{"compound": "TiFe", "space_group": "Pm-3m", "system": "at 8 GPa", "experiment": "TiFe (Pm-3m) at ambient pressure: volume = 13.18 Å³/atom (diffraction)", "method": "EAM (force field)", "volume [Å³ per atom]": 13.4}